Calculated properties

V₂Ir₃ [I4/mmm, #139] by r2SCAN meta-GGA → cell volume per atom 14.1 Å3/atom
ScZrRhCu [F4̄3m, #216] by PET-OMAD-S (machine-learned potential) → cell volume per atom 16.8 Å3/atom
Ti₄Ta₄CrMo [P1̄, #2], -2.4% biaxial strain in the (001) plane by r2SCAN meta-GGA → cell volume per atom 16.2 Å3/atom
CuAlO2 [R-3m] by SevenNet-0 (machine-learned potential) → cell volume per atom 9.3 Å3/atom; vs lab value: volume 10.04 Å³/atom (diffraction)